Computed values

We ran MS2 on InGaAl2AsP2Sb (space group Pm) and found that its theoretical band gap is 0.69 eV.
We ran DFT (PBEsol) on rock-salt InP (space group Fm-3m) (constrained to the InAs lattice) and found that its theoretical band gap is 0.00 eV. Experiment gives unstrained InP (phase not stated) a band gap of 1.35 eV (direct, approximate).
We ran AM05 on L21 TaFe2Al and found that its theoretical band gap is 0.20 eV.
We ran DFT (PBEsol) on an isolated sheet of ordered SnSe0.25S1.75 and found that its theoretical band gap is 1.34 eV.
When Ag5PS4Cl2 (space group Amm2) ([001]–[100] shear strain: +2.25%) is calculated with PBE0@PBE, the theoretical band gap is 3.33 eV. When unstrained Ag5PS4Cl2 (Amm2) is measured, the optical gap is 2.71 eV (at room temperature, by diffuse reflectance).
When Sc2Ge2Te5 (space group P-3m1) (uniaxially strained by -2.4% along [0001]) is calculated with DFT-LDA, the theoretical band gap is 0.62 eV.
When Mg3Zn5O8 (space group Amm2) is calculated with HSE06@PBE, the theoretical band gap is 3.36 eV.
When NaLiTa2O6 (space group Amm2) is calculated with DFT (PBE), the theoretical band gap is 2.58 eV.
We ran RPBE on BaCaHf2O6 (space group Pm) (constrained to the BaCaTi2O6 lattice) and found that its theoretical band gap is 3.87 eV.
We ran HSE06@PBE on ordered Si1.5Ge1.5N4 (space group Pm) (+1.5% (010) biaxial strain) and found that its theoretical band gap is 4.36 eV.
We ran PBE0 on Ga2Al3BN6 (space group Cm) and found that its theoretical band gap is 5.29 eV.
We ran DFT-LDA on Zn2HgSeTe2 (space group I-4m2) (on the lattice of Cd2HgSeTe2) and found that its theoretical band gap is 0.00 eV.
We ran DFT (PBEsol) on B2AsSb (space group P3m1) and found that its theoretical band gap is 0.51 eV.
We ran DFT (PBEsol) on Mg2ZnO3 (space group P-3m1) (+2.4% equibiaxial strain in (0001), other strain components zero) and found that its theoretical band gap is 2.69 eV.
When BaMgTe2O7 (space group Ama2) (+3% strain along [100], no Poisson relaxation) is calculated with HSE06@PBE, the theoretical band gap is 3.62 eV.
When an isolated sheet of TiSSe (constrained to the MoSSe lattice) is calculated with PW91 (remark: doubtful: the gap is so narrow that the bands may be crossed or inverted), the theoretical band gap is 0.12 eV.
When GeSi2N4 (space group Imma) (+1.12% shear strain between [010] and [001]) is calculated with DFT (PBEsol), the theoretical band gap is 1.82 eV.
When Cs2SnI6 (space group Fm-3m) is calculated with r2SCAN meta-GGA, the theoretical band gap is 0.46 eV.
When VPt3Te8 (space group P2/m) is calculated with DFT-LDA, the theoretical band gap is 0.00 eV.
We ran HSE06 hybrid DFT on Mg2Sc2AlGaO8 (space group Pm) and found that its theoretical band gap is 5.45 eV.
We ran WC on a sheet of BiSbSe2Te and found that its theoretical band gap is 0.88 eV.
We ran optB88-vdW on Pt3Se4Te2 (space group P3m1) and found that its theoretical band gap is 0.00 eV.
When ZrGeO4 (space group P2/c) (constrained to the ZrTiO4 lattice) is calculated with DFT (PBE), the theoretical band gap is 3.12 eV.
We ran DFT (PBEsol) on Sr3Ti2RuO9 (space group P4/mmm) and found that its theoretical band gap is 0.00 eV.
When Y4Sb2Te3 (space group P-43m) is calculated with DFT (PBEsol) (remark: doubtful: the gap is so narrow that the bands may be crossed or inverted), the theoretical band gap is 0.02 eV.
When CsLiCoF4 (space group P4/mmm) is calculated with LDA+U, the theoretical band gap is 0.00 eV.
We ran optB88-vdW on NaNbSeS (space group P-6m2) (-0.75% uniaxial strain along [0001]) and found that its theoretical band gap is 0.63 eV.
When Ba2AlTaO6 (space group P4/mmm) is calculated with HSE06@PBE, the theoretical band gap is 2.75 eV.
We ran DFT (PBE) on In2GaAlSe6 (space group R3) (uniaxially strained by +3% along [0001]) and found that its theoretical band gap is 0.00 eV.
We ran HSE06@PBE on ordered Ge0.5Si0.5O2 (space group Imm2) (pressure: 7.5 GPa) and found that its theoretical band gap is 6.19 eV.
We ran PBEsol0 on Ba2SnTiO6 (space group Amm2) and found that its theoretical band gap is 3.99 eV.
When ErPt5 (space group P6/mmm) is calculated with DFT (PBEsol), the theoretical band gap is 0.00 eV.